Crystal	Space group	System	Functional	Result	expt.
Ga$_{2}$Mn$_{2}$S$_{5}$	P$\bar{3}$m1	-	r2SCAN+rVV10	density 3.83 g cm⁻³; energy above the lowest-energy combination of other phases 14 meV/atom; cohesive energy (E$_{coh}$) 4.10 eV/atom	density = 3.73 g/cm³ (trigonal)
Mg2NbNi3As3	Imm2	-	r²SCAN	atomic volume 16 Å3/atom	-
YLa$_{3}$Se$_{6}$	R$\bar{3}$c	-	HSE	theoretical band gap 2.0 eV	-
pyrochroite MnO$_{2}$H$_{2}$	P$\bar{3}$m1	-	r2SCAN+rVV10	atomic volume 9 Å3/atom	volume = 8.20 Å³/atom (300 K, diffraction)
Ta$_{2}$Sr$_{2}$Ba$_{4}$O$_{11}$	Cm	-	HSE	theoretical band gap 4.7 eV	-
TaO$_{2}$	P2$_{1}$/c	compare: mixture	DFT-LDA	LDA-calculated energy gap 0.00 eV	TaO2 (P42/mnm): band gap = 0.3 eV (film, spectroscopic ellipsometry)
Pd$_{2}$FeNa	Fm$\bar{3}$m	-	r²SCAN	enthalpy of formation 0.1 eV/atom	-
Mo$_{2}$TaC$_{2}$	R$\bar{3}$m	-	r²SCAN	density 11.03 g cm⁻³; energy above the lowest-energy combination of other phases 64 meV/atom; cohesive energy (E$_{coh}$) 7.18 eV/atom; D(E$_{F}$) 0.44 per eV per atom	-
PbF4	I4/mmm	-	r2SCAN+rVV10	enthalpy of formation -2.1 eV/atom	formation enthalpy = -222.3 kcal/mol (single crystal, 298 K)
PtIr$_{2}$Ni$_{3}$Ta$_{2}$	Amm2	-	r²SCAN	density 16.90 g cm⁻³; energy above the lowest-energy combination of other phases 27 meV/atom; cohesive energy (E$_{coh}$) 6.76 eV/atom; D(E$_{F}$) 0.24 per eV per atom	-
AuLiRb$_{2}$I$_{6}$	I4/mmm	-	r2SCAN+rVV10	atomic volume 40 Å3/atom	-
ilmenite-type TiSnO3	R-3	-	HSE	theoretical band gap 1.9 eV	band gap = 1.82 eV (powder, diffuse reflectance)
VZn$_{2}$O$_{4}$	Imma	-	r2SCAN+U	atomic volume 11 Å3/atom	-
CdMnSe2	Pna21	-	r2SCAN+rVV10	maximum local magnetic moment 4.24 μB; saturation magnetization 0.00 T; ferromagnetic stabilization energy relative to the lowest competing magnetic order -78 meV per magnetic atom	-
CdCuI$_{3}$	P$\bar{3}$m1	-	r2SCAN+rVV10	atomic volume 32 Å3/atom	-
V$_{5}$Sc$_{2}$O$_{8}$	C222	-	r2SCAN+U	enthalpy of formation -2.7 eV/atom	-
Na3MnSb2	I-42d	-	r²SCAN	maximum local magnetic moment 4.30 μB; saturation magnetization 0.27 T; modulus of the electron spin polarization P(E$_{F}$) 100 %; ferromagnetic stabilization energy relative to the lowest competing magnetic order 88 meV per magnetic atom	-
SrB$_{4}$O$_{7}$	Cm	-	r²SCAN	total magnetic moment per atom 0.0 μB/atom	-
AuRb$_{3}$Ge$_{4}$	Pmmn	-	r2SCAN+rVV10	enthalpy of formation -0.3 eV/atom	-
KNiO2	Pmmn	-	r2SCAN+U	theoretical band gap 1.0 eV	-
Mn$_{3}$Li$_{5}$F$_{12}$	P1	-	r2SCAN+U	theoretical minimum direct band gap 1.05 eV	-
WLi$_{4}$O$_{5}$	I4	-	r2SCANh	enthalpy of formation -2.4 eV/atom	-
FeCoBi$_{2}$O$_{6}$	P4mm	-	r2SCAN+U	total magnetic moment per atom 0.0 μB/atom	-
Si$_{5}$As$_{3}$H	C2/m	-	evGW0	theoretical band gap 1.9 eV	-